Simulation summary

We ran r2SCAN+rVV10 on the (001) surface of Bi$_{23}$MoAs$_{8}$Te$_{24}$ in P1, no. 1 and found that its surface formation energy is 0.33 J m⁻². When Ga2Si3O9 in P-1 is calculated with DFT-r2SCAN, the ρ is 5.11 g cm⁻³, the energy relative to competing phases is 169 meV/atom and the crystal binding energy relative to isolated atoms is 5.75 eV atom⁻¹. When Ca2CuAl2Si3 in P3m1 is calculated with DFT-r2SCAN, the enthalpy of formation is -0.37 eV atom⁻¹. When Ba$_{2}$PtGeBN in Imm2, no. 44 is calculated with r2SCAN+rVV10, the elastic shear modulus is 19 GPa and the modulus of elasticity is 51 GPa. We ran DFT-r2SCAN on the (21$\bar{3}$0) surface of stillwellite-type BaBAsO$_{5}$ and found that its surface formation energy is 0.59 J m⁻². When Os$_{3}$Ir$_{7}$Al$_{11}$ in Cmmm, no. 65 is calculated with DFT-r2SCAN, the ρ is 13.04 g cm⁻³, the energy relative to competing phases is 14 meV/atom, the crystal binding energy relative to isolated atoms is 6.31 eV atom⁻¹ and the D(E$_{F}$) is 0.14 per eV per atom. We ran DFT-r2SCAN on the (11$\bar{1}$) surface of Ta$_{6}$Ga$_{2}$Ge$_{9}$As in C2, no. 5 and found that its surface formation energy is 1.65 J m⁻². When KHTe$_{2}$O$_{6}$F$_{2}$ in P$\bar{1}$, no. 2 is calculated with DFT-HSE06, the computed band-gap energy is 4.55 eV. When K$_{2}$MgGeTe$_{4}$ in I$\bar{4}$2m, no. 121 is calculated with DFT-HSE06, the computed band-gap energy is 1.34 eV. When the (10-10) surface of 4H-BaMnO3 in P63/mmc is calculated with DFT-r2SCAN, the surface formation energy is 0.96 J m⁻². We ran r2SCAN+rVV10 on SnP$_{2}$O$_{7}$ (stannic pyrophosphate) in P6$_{3}$/m, no. 176 and found that its average volume per atom is 13.5 Å^3/atom. Experiment gives SnP2O7 (Pa-3) a volume of 14.04 Å³/atom (diffraction). We ran r2SCAN+U on CoGeTeO6 in P-421m and found that its enthalpy of formation is -1.37 eV atom⁻¹. We ran DFT-r2SCAN on K$_{3}$Ca$_{12}$Bi$_{4}$Se$_{3}$Br$_{9}$ in R32, no. 155 and found that its ρ is 4.01 g cm⁻³, its energy relative to competing phases is 91 meV/atom and its crystal binding energy relative to isolated atoms is 3.59 eV atom⁻¹. When NiPS$_{3}$ (nickel hexathiohypodiphosphate) in C2/m, no. 12 is calculated with r2SCAN+rVV10, the magnetic moment per atom is 0.00 Bohr magnetons per atom. We ran DFT-HSE06 on Ca$_{4}$Sb$_{2}$Te in I$\bar{4}$2d, no. 122 and found that its computed minimum direct band gap is 2.08 eV and its computed electronic band gap E$_{g}$ with SOC included is 1.66 eV. We ran r2SCAN+rVV10 on CsY$_{2}$Zr$_{3}$N$_{6}$ in P$\bar{3}$m1, no. 164 and found that its ρ is 6.37 g cm⁻³, its energy relative to competing phases is 20 meV/atom, its crystal binding energy relative to isolated atoms is 6.47 eV atom⁻¹ and its D(E$_{F}$) is 0.11 per eV per atom. When CsRbPdGe$_{2}$ in C2, no. 5 is calculated with r2SCAN+rVV10, the magnetic moment per atom is 0.00 Bohr magnetons per atom. When InAl2Sb3 in P3m1 is calculated with r2SCAN+rVV10, the computed minimum direct band gap is 0.97 eV. When Dy$_{2}$CF$_{2}$ in P$\bar{3}$m1, no. 164 is calculated with DFT-HSE06 (remark: 4f levels left out), the computed minimum direct band gap is 2.04 eV. When AlSiO$_{3}$ in P$\bar{3}$1m, no. 162 is calculated with DFT-r2SCAN, the elastic shear modulus is 97 GPa and the modulus of elasticity is 244 GPa. When MnIn15Te7Se16Br in Cm is calculated with r2SCAN+rVV10 (remark: the magnetic order is undecided), the largest atom-resolved magnetic moment is 4.27 μB, the magnetic polarization J is 0.04 T and the E(lowest non-FM order) − E(FM) is 0.0 meV per magnetic atom. We ran DFT-r2SCAN on LiRh$_{2}$O$_{4}$ in P2/m, no. 10 and found that its magnetic moment per atom is 0.00 Bohr magnetons per atom. We ran DFT-r2SCAN on Sc$_{3}$Sb$_{4}$ in P4/nmm, no. 129 and found that its enthalpy of formation is -0.84 eV atom⁻¹. We ran DFT-r2SCAN on TlBi$_{4}$In$_{7}$S$_{18}$ in Pm, no. 6 and found that its magnetic moment per atom is 0.00 Bohr magnetons per atom. We ran DFT-r2SCAN on the (041) surface of PrNi$_{4}$Ru in Cmmm, no. 65 and found that its E$_{vac}$ − E$_{F}$ is 3.74 eV. We ran HSEsol on Ba$_{16}$Al$_{8}$SnSb$_{7}$S$_{39}$Cl in Cm, no. 8 and found that its enthalpy of formation is -1.59 eV atom⁻¹. When Mg11CdP4N4 in Cm is calculated with DFT-r2SCAN, the magnetic moment per atom is 0.00 Bohr magnetons per atom. When the (101) surface of HfTi$_{3}$C$_{3}$N in P2$_{1}$/m, no. 11 is calculated with DFT-r2SCAN (remark: on (101), with the saddle 0.15 eV below the gas), the dissociative adsorption barrier of gas-phase NH$_{3}$ (r2SCAN) is 0.00 eV. When NaBa$_{4}$Lu$_{3}$H$_{6}$O$_{6}$ in P2$_{1}$/c, no. 14 is calculated with DD-RSH-CAM with spin-orbit coupling, the computed excess of the smallest direct bandgap over the fundamental bandgap at the DD-RSH-CAM level is 0.19 eV. When NaBiO3 in R3c is calculated with r2SCANh, the computed band-gap energy is 1.41 eV. As measured, NaBiO3 (R-3) has a band gap of 2.6 eV. When Zr$_{2}$SiAs in P6$_{3}$/mmc, no. 194 is calculated with DFT-r2SCAN, the average volume per atom is 20.5 Å^3/atom. When K2AgP in Cmcm is calculated with r2SCAN+rVV10, the enthalpy of formation is -0.44 eV atom⁻¹.